Calculated properties

We ran rev-vdW-DF2 on SeO2 (P42/mbc) and found that its optical absorption threshold at 10 per micron is 3.761 eV, its reflectance at 589 nm is 16.22 %, its refractive index at 589 nm is 2.348, its extinction coefficient k at 589 nm is 0.000, its refractive index at 193 nm is 1.562 and its extinction coefficient k at 193 nm is 1.409. In the lab, it shows a refractive index of 1.76 (at 589 nm).
We ran HISS on C16H11BrO (P21/c) (at 1.5 GPa) and found that its calculated lowest direct band-gap energy E$_{dir}$ is 2.795 eV and its direction-averaged hole mass m$_h$ (harmonic mean) is 2.895 mₑ.
We ran rVV10 on monoclinic SiMnSe$_4$ (C2/m, No. 12) (-1% (100) biaxial strain) and found that its d$_{max}$ from Se to its first coordination shell is 2.500 Å and its perpendicular strain ε$_⊥$ along the (100) normal is 1.606 %.
When La2Au6In (Fm-3m) is calculated with HSE12 (remark: doubtful), the D(E) averaged from about 0.2 eV below to about 0.2 eV above E$_F$ is 0.385 states/eV per atom.
When monoclinic IrLa$_4$O$_7$ (C2/m, No. 12) (under 2 GPa pressure) is calculated with r2SCAN, the D(E) averaged from about 0.4 eV below to about 0.4 eV above E$_F$ is 0.209 states/eV per atom.
When monoclinic TiZrHfTe$_6$ (Cm, No. 8) is calculated with rev-vdW-DF2, the D(E) averaged from about 0.2 eV below to about 0.2 eV above E$_F$ is 0.369 states/eV per atom.
When rhombohedral Cu$_4$BaAs$_2$ (R$\bar{3}$m, No. 166) (-0.8% (0001) biaxial strain) is calculated with r2SCAN, the unit-cell edge length a is 4.157 Å, the unit-cell parameter c is 24.84 Å, the D$_{calc}$ is 7.252 g/cm³, the mean nearest-neighbour distance is 2.564 Å, the shortest Cu–X distance (X in the first shell) is 2.440 Å and the d$_{max}$ from Cu to its first coordination shell is 3.085 Å. Measurements on unstrained Cu4BaAs2 (R-3m) find a = 4.234, c = 24.475 Å (diffraction).
When IrSn4 (Ccce) (-2% uniaxial strain along [001]) is calculated with PBEsol, the applied uniaxial stress (σ > 0 for tension) is -2.568 GPa.